ordered ScTa₀.₅Nb₀.₅O₄ [Immm, orthorhombic] by MS-PBEl → formation enthalpy -3.05 eV per atom
Sc2VAlO6 [R3] by PBEsol+SOC → calculated E_gap (HOMO-LUMO) 0.000 eV
BaMn2Bi2 [I4/mmm], (101) surface, 12.9 Å film by SevenNet-0 (machine-learned potential) (remark: not the ground state) → surface energy 0.34 J/m2
alpha-WC by PBEsol → mean atomic volume 10.3 A^3/atom; vs experimental value: volume = 10.38 Å³/atom (diffraction)
In6GaP4As3 [Cm] by r2SCAN → unit-cell edge length a 7.263 Å, cell length b 4.194 Å, lattice parameter c 24.12 Å
ordered PtS₀.₆SeTe₀.₄ [P3m1, trigonal], Bi atom occupying a Se lattice site (site 5 of 5), 5% Bi substitution by optPBE-vdW → density of electronic states g(E) within roughly 0.4 eV on either side of the Fermi level 0.306 states/eV per atom
MnSe [R3̄m, rhombohedral] by PBEsol+DMFT (remark: not the ground state) → largest long-lived d-shell local moment in the paramagnetic state 4.223 Bohr magnetons, max. d-shell μ_inst 4.292 Bohr magnetons
Hf₃Ti₂Ge₃ [P6₃/mcm, hexagonal] by v2-sregTM → density of electronic states g(E) within roughly 0.4 eV on either side of the Fermi level 0.558 states/eV per atom
ordered HfS₁.₅Se₀.₅ [Pm, monoclinic], two-dimensional (2D) nanosheet, thickness 1 layer by r2SCAN+rVV10 → conduction band minimum below the vacuum level 5.03 eV
Sr₂ZnSi₂O₇ [P4̄2₁m, tetragonal], Sb atom occupying a Zn lattice site, site fraction 1/4 by HSE03 (remark: doubtful) → calculated largest spacing between adjacent energy levels near the Fermi level 1.946 eV
(112̄0) ScPbIO₆ surface [P312, trigonal], 8.1 Å thick layer by PBEsol → surface energy 0.99 J/m2
Sr₃Mg₂Au₃Sn [Amm2, orthorhombic] by r2SCAN → formation enthalpy -0.68 eV per atom
Ti₃Te₂ [I4/mmm, tetragonal] by mBEEF → density of electronic states g(E) within roughly 0.4 eV on either side of the Fermi level 0.786 states/eV per atom
(100) SrInAlTe₄ surface [P4/nbm, tetragonal], 12.4 Å thick layer by TM → conduction band minimum below the vacuum level 4.17 eV
In₆GaN₇ [I4̄m2, tetragonal], Al atom occupying an In lattice site (site 3 of 3), 16.7% Al substitution by r2SCAN+D3(BJ) → calculated largest spacing between adjacent energy levels near the Fermi level 0.475 eV, calculated E_gap (HOMO-LUMO) 0.475 eV
Co₂Pt₃Ni [P3̄, trigonal] by PBEsol → density of electronic states g(E) within roughly 0.4 eV on either side of the Fermi level 1.171 states/eV per atom, electron spin polarization in an energy window around EF -49.63 %, highest spin magnetic moment among all atomic sites 1.916 Bohr magnetons
Ga₂AlN₂P [P6₃mc, hexagonal], Si atom occupying a P lattice site, site fraction 1/6 by r2SCAN+SOC (remark: doubtful: it includes the strain energy of another functional's geometry) → ΔE_sub 1.57 eV
AlB2-type MgB₂ [P6/mmm, hexagonal], Re atom occupying a Mg lattice site, site fraction 1/24 by rev-vdW-DF2 (remark: doubtful: it includes the strain energy of another functional's geometry) → ΔE_sub -0.52 eV
(110) Pt₃Ni₇ surface [Pmm2, orthorhombic], 4.2 Å thick layer by r2SCAN → mean NN distance 2.463 Å, film thickness (nucleus to nucleus) 2.217 Å, shortest nearest-neighbor distance 2.369 Å
ZnSe [R3m] by HISS → calculated band gap 2.80 eV; vs experimental value: ZnSe (F-43m): band gap = 2.7 eV (p-type)
LiAuC₂ [P6̄m2, hexagonal] by PBEsol (remark: doubtful) → mean atomic volume 15.8 A^3/atom
(110) Co₂Pt surface [I4/mmm, tetragonal], 3.7 Å thick layer by MEAM (force field) → surface energy 2.23 J/m2
CuZnBi [F4̄3m, cubic], Te atom occupying a Bi lattice site, 25% Te substitution by r2SCAN (remark: doubtful) → density of electronic states g(E) within roughly 0.4 eV on either side of the Fermi level 0.260 states/eV per atom
baddeleyite-type TaNO, Te atom occupying a Ta lattice site, 25% Te substitution by r2SCAN → calculated largest spacing between adjacent energy levels near the Fermi level 0.517 eV, calculated E_gap (HOMO-LUMO) 0.000 eV; vs experimental value: undoped TaNO (P21/c): band gap = 2.25 eV (powder, optical)